Task: estimate the DFT-r2SCAN result for BaLaB₁₂ (barium lanthanum boride) [Fm3̄m, no. 225].
Answer: bulk modulus 167 GPa

Task: estimate the r2SCAN+rVV10 result for C12H15N3S2 [Cc].
Answer: bulk modulus 12 GPa

Task: estimate the r2SCAN+rVV10 result for C₁₈H₁₇NO [P1̄, no. 2].
Answer: bulk modulus 13 GPa

Q: What does DFT-r2SCAN give for CuZr₄Se₄S₄ [F4̄3m, no. 216]?
A: The bulk modulus is 64 GPa.

Task: estimate the r2SCAN+rVV10 result for ZnInAlSe₄ (zinc indium aluminum selenide) [I4̄, no. 82].
Answer: bulk modulus 44 GPa

Q: What does DFT-r2SCAN give for intermetallic Zr₃IrPt₂Zn₃ [P6̄2m, no. 189]?
A: The bulk modulus is 139 GPa.

Task: estimate the DFT-r2SCAN result for Tm5Ir3 [P63/mcm].
Answer: bulk modulus 100 GPa

Q: What does DFT-r2SCAN give for intermetallic YScNi₁₀ [Pmmm, no. 47]?
A: The bulk modulus is 170 GPa.

Q: What does DFT-r2SCAN give for PtAl₄Ge (platinum aluminum germanide) [P4/mmm, no. 123]?
A: The bulk modulus is 106 GPa.

Q: What does DFT-r2SCAN give for CsBe₄(BO₃)₃ [Pnma, no. 62]?
A: The bulk modulus is 83 GPa.

Q: What does r2SCAN+rVV10 give for Sr₃GeSe₄ [Pmn2₁, no. 31]?
A: The bulk modulus is 42 GPa.

Q: What does r2SCAN+U give for Mg₁₄MnCrO₁₆ (magnesium manganese chromium oxide) [Pmmm, no. 47]?
A: The bulk modulus is 166 GPa.

Q: What does DFT-r2SCAN give for MgCd2ZnO4 [Imma]?
A: The bulk modulus is 161 GPa.

Q: What does DFT-r2SCAN give for intermetallic RhZn₂ [Cmcm, no. 63]?
A: The bulk modulus is 162 GPa.

Q: What does r2SCAN+rVV10 give for C₂H₄N₂O₄ [P1̄, no. 2]?
A: The bulk modulus is 16 GPa.

Q: What does DFT-r2SCAN give for Zr3Pd [Cmcm]?
A: The bulk modulus is 108 GPa.

Q: What does r2SCAN+rVV10 give for Mn₂SnS₆ (manganese tin sulfide) [C2/m, no. 12]?
A: The bulk modulus is 38 GPa.

Task: estimate the r2SCAN+rVV10 result for MnCr₂Se₆ (manganese chromium selenide) [C2/m, no. 12].
Answer: bulk modulus 46 GPa

Task: estimate the DFT-r2SCAN result for intermetallic Sr₂Zn₇ [R3̄m, no. 166].
Answer: bulk modulus 55 GPa

Q: What does DFT-r2SCAN give for Sr₆Ta₂O₁₁ (strontium tantalum oxide) [P1, no. 1]?
A: The bulk modulus is 100 GPa.

Task: estimate the DFT-r2SCAN result for Ta6NbPt [Amm2].
Answer: bulk modulus 212 GPa

Q: What does DFT-r2SCAN give for intermetallic ScAu [P2₁/m, no. 11]?
A: The bulk modulus is 102 GPa.

Experiment gives AgGaO2 (3-layer polytype, R-3m) a bulk modulus of 169 GPa (powder, synchrotron XRD to 9.7 GPa).
Q: What does DFT-r2SCAN give for AgGaO₂ (silver gallium oxide) [Pna2₁, no. 33]?
A: The bulk modulus is 113 GPa.

Task: estimate the DFT-r2SCAN result for intermetallic Ru₃Ir [P6₃/mmc, no. 194].
Answer: bulk modulus 352 GPa